First-principles data

compound  space group  system  functional  result  experimental value
Sn$_{2}$CdMg$_{2}$S$_{5}$  I4/mmm  -  DFT (PBE)  ρ 4.303 g/cm^3; average nearest-neighbor distance ⟨d$_{NN}$⟩ 2.651 Å; lattice parameter a 3.925 Å; lattice parameter c 27.99 Å; Cd-site bond length averaged over the 6 nearest neighbours 2.880 Å  -
SnHfSi$_{2}$O$_{8}$  Pm  -  DFT (PBEsol)  ρ 6.650 g/cm^3; average nearest-neighbor distance ⟨d$_{NN}$⟩ 1.862 Å; lattice parameter a 4.447 Å; b-axis length 2.966 Å; lattice parameter c 9.113 Å; conventional unit cell angle β 90.00 deg  -
TaTiCSi  P4/mmm  -  DFT (PBE)  ρ 7.987 g/cm^3; average nearest-neighbor distance ⟨d$_{NN}$⟩ 2.341 Å; lattice parameter a 3.455 Å; lattice parameter c 4.683 Å; Ti-site bond length averaged over the 6 nearest neighbours 2.409 Å  -
In3P2As  C2221  -  DFT (PBE)  ρ 4.886 g/cm^3; average nearest-neighbor distance ⟨d$_{NN}$⟩ 2.592 Å; lattice parameter a 6.023 Å; b-axis length 18.05 Å; lattice parameter c 6.021 Å  -
PbCuPt$_{2}$  Fm$\bar{3}$m  -  DFT (PBEsol)  ρ 16.83 g/cm^3; average nearest-neighbor distance ⟨d$_{NN}$⟩ 2.767 Å; lattice parameter a 6.389 Å; Pb-site bond length averaged over the 8 nearest neighbours 2.767 Å  -
WCu  P4/mmm  -  DFT (PBE)  ρ 14.56 g/cm^3; average nearest-neighbor distance ⟨d$_{NN}$⟩ 2.645 Å; lattice parameter a 2.645 Å; lattice parameter c 4.032 Å; Cu-site bond length averaged over the 14 nearest neighbours 2.861 Å  -
Ce2AuO4  I4/mmm  -  DFT (PBEsol)  ρ 9.071 g/cm^3; average nearest-neighbor distance ⟨d$_{NN}$⟩ 2.237 Å; lattice parameter a 4.122 Å; lattice parameter c 11.66 Å; Ce-site bond length averaged over the 4 nearest neighbours 2.369 Å  -
ordered Mg$_{0.5}$Cd$_{0.25}$Zn$_{0.25}$Te  P3m1  -  DFT (PBEsol)  ρ 4.747 g/cm^3; average nearest-neighbor distance ⟨d$_{NN}$⟩ 2.730 Å; lattice parameter a 4.488 Å; lattice parameter c 14.78 Å; Te-site bond length averaged over the 4 nearest neighbours 2.757 Å  -
Sn$_{2}$In  P2  -  DFT (PBEsol)  ρ 7.305 g/cm^3; average nearest-neighbor distance ⟨d$_{NN}$⟩ 3.020 Å; lattice parameter a 3.116 Å; b-axis length 25.13 Å; lattice parameter c 4.366 Å; conventional unit cell angle β 110.5 deg  -
ZnO  -  -  DFT (PBEsol)  ρ 5.697 g/cm^3; average nearest-neighbor distance ⟨d$_{NN}$⟩ 1.973 Å; lattice parameter a 3.238 Å; lattice parameter c 5.226 Å; shortest interatomic distance involving Zn 1.973 Å  density = 5.6 g/cm³ (pigment), a = 3.25, c = 5.2 Å
NbVO$_{4}$  P$\bar{4}$m2  -  DFT (PBEsol)  ρ 5.865 g/cm^3; average nearest-neighbor distance ⟨d$_{NN}$⟩ 1.963 Å; lattice parameter a 3.419 Å; lattice parameter c 5.034 Å; V-site bond length averaged over the 4 nearest neighbours 1.971 Å  -
CdTe  -  -  DFT (r2SCAN)  ρ 5.652 g/cm^3; average nearest-neighbor distance ⟨d$_{NN}$⟩ 2.840 Å; lattice parameter a 6.558 Å; Cd-site bond length averaged over the 4 nearest neighbours 2.840 Å  density = 5.86 g/cm³ (cubic), a = 6.477 Å
Co$_{8}$MoNb$_{2}$Ta  P$\bar{4}$m2  -  DFT (PBE)  ρ 10.31 g/cm^3; average nearest-neighbor distance ⟨d$_{NN}$⟩ 2.487 Å; lattice parameter a 4.740 Å; lattice parameter c 6.693 Å; Ta-site bond length averaged over the 16 nearest neighbours 2.820 Å  -
Ti$_{3}$C$_{2}$Ta  P6$_{3}$/mmc  -  DFT (r2SCAN)  ρ 7.419 g/cm^3; average nearest-neighbor distance ⟨d$_{NN}$⟩ 2.257 Å; lattice parameter a 3.028 Å; lattice parameter c 19.65 Å; Ta-site bond length averaged over the 6 nearest neighbours 3.028 Å  -
Zn$_{4}$TeO$_{7}$  F$\bar{4}$3m  -  DFT (PBEsol)  ρ 5.266 g/cm^3; average nearest-neighbor distance ⟨d$_{NN}$⟩ 1.925 Å; lattice parameter a 8.582 Å; Zn-site bond length averaged over the 4 nearest neighbours 1.938 Å  -
ordered Rb$_{0.75}$Cs$_{0.25}$Cl$_{0.75}$I$_{0.25}$  Pm$\bar{3}$m  under uniaxial strain of +2% in the [110] direction  DFT (PBE)  ρ 2.942 g/cm^3; average nearest-neighbor distance ⟨d$_{NN}$⟩ 3.514 Å; d$_{min}$(Cl–first shell) 3.514 Å; distance from Cl to its farthest first-shell neighbor 3.536 Å; average strain perpendicular to the loading direction -0.641 %  -